Calculated properties

Crystal & Space group & System & expt. & Theory & Remark & Result \\
\hline
Li2 Pd1 Pt1 & P$\bar{3}$m1, no. 164 & - & - & DFT-r2SCAN & - & mass density 9.61 g/cc; energy above the convex hull of competing phases 1 meV per atom; atomisation energy per atom 3.76 eV per atom; N(E$_F$) 0.28 per eV per atom \\
Ba1 Hg5 Te1 & P4/nmm, no. 129 & - & - & r²SCAN+rVV10 & - & V/N 30.1 Å^3/atom \\
NaRhSeS & P3m1 & - & - & DFT-HSE06 & - & calculated lowest direct bandgap 2.06 eV \\
CaCdGe2N4 & I-4 & - & - & DFT-r2SCAN & - & V/N 13.2 Å^3/atom \\
AgCu2TaSe4 & P-42m & temperature: 300 & - & Boltzmann equation in PET-MAD, on a structure that the potential relaxed and DFT didn't & - & coherence (tunnelling) conductivity normalised to total κ$_L$ at 300 K (BTE, MLIP force constants) 5 %; relative weight of the four-phonon channel in the scattering of phonons that carry heat, from MLIP-based Boltzmann transport at 300 K 39 %; Λ$_{50}$ at 300 K (phonon BTE, MLIP) 38.0 nm \\
Pr2MgAu5Zn2 & R-3m & - & - & PBEsol, Reuss's bound at 300 K & - & Reuss lower bound on the bulk modulus at T = 300 K from GGA-PBEsol 89.6 GPa \\
Ca2 Ge1 In2 Sr1 & Cmcm, no. 63 & - & - & DFT-r2SCAN & - & hyperbolic bandwidth 0.57 eV; CIE 1976 a,b chroma 1; L* colour parameter 74; a* value 1; CIELAB b* -1; lowest of the three principal plasma energies 1.34 eV \\
ScPS$_4$ (scandium thiophosphate) & P$\bar{1}$, no. 2 & - & - & r²SCAN+D4 & - & E$_{form}$ -1.10 eV per atom \\
Ti(CN2)2 & Pbcn & - & - & r²SCAN+D4 & - & magnetization M 0.00 Bohr magnetons per atom \\
PrOBr (praseodymium oxybromide) & P4/nmm, no. 129 & temperature: 300 & volume = 20.59 Å³/atom (293 K, diffraction) & self-consistent phonons (a learned potential corrected by r²SCAN+rVV10, on DFT's structure as the potential relaxed it when warm) & - & lowest static phonon frequency in the supercell at 300 K (SCPH, r2SCAN-corrected potential) 40 cm⁻¹; lowest cell-doubling ω$_{static}$ (SCPH, 300 K, r2SCAN-corrected MLP) 41 cm⁻¹; static SCPH frequency of the lowest zone-center optical mode at 300 K using an r2SCAN-corrected MLIP 91 cm⁻¹; static frequency of the softest zone-centre optic mode, when that mode is polar, from SCPH at 300 K using an r²SCAN-corrected interatomic potential 91 cm⁻¹; σ^A (300 K, SCPH, r²SCAN+rVV10-corrected ML potential) 0.19; equilibrium volume at 300 K (SCPH, r2SCAN-corrected MLIP) 21.03 Å^3/atom \\
Al2 Pd1 & Fm$\bar{3}$m, no. 225 & - & - & anisotropic Eliashberg theory in PBEsol & - & anisotropic Eliashberg T$_c$ 0.2 K \\
O3-NaTiO$_2$ & - & - & - & DFT-r2SCAN & the magnetic order is undecided & magnetization M 0.00 Bohr magnetons per atom \\
B1 H4 I3 Sr2 & Pm, no. 6 & - & - & DFT (LDA) & - & calculated bandgap 3.38 eV \\
Rb4LiGaO4 & I222 & - & - & DFT-HSE06 & - & calculated bandgap 4.29 eV \\
layered lithium chromium oxide & - & - & - & derived from harmonic phonons (r²SCAN+U, with PBEsol+U's Born charges) & - & harmonic volumetric phonon heat capacity ρc_v at 298 K calculated with r²SCAN+U 3.46 MJ/(m³·K) \\
Ag2 Ca1 Mg2 Pd1 & P$\bar{3}$m1, no. 164 & - & - & phonons alone in r²SCAN, at 300 K & - & electron mean free path λ at 300 K (r2SCAN) 7.9 nm \\